DFT results

[rMS-RPBEl] ordered GaTe0.5Se0.5 in Ima2, #46, -1.5% isotropic strain within the (001) plane: theoretical bandgap = 0.17 eV [experimental value: GaTe0.5Se0.5 (alloy, monoclinic, C2/m): band gap = 1.8 eV (nanostructure, photoluminescence)]
[MACE-MPA-0 (machine-learned potential)] Mn3Fe4 in I4/mmm: ΔEf = 0.05 eV per atom
[DFT-PBEsol] sulvanite Cu3VS4 in P-43m: average electron effective mass = 1.66 mₑ
[MACE-MPA-0 (machine-learned potential)] ScMn2 in Fd-3m, #227: Voigt–Reuss–Hill shear modulus = 43.15 GPa, Hill-averaged Young's modulus = 117.7 GPa, C11 = 195.7 GPa, C12 = 118.5 GPa, C44 = 46.49 GPa, Poisson's ratio (Voigt–Reuss–Hill average) = 0.364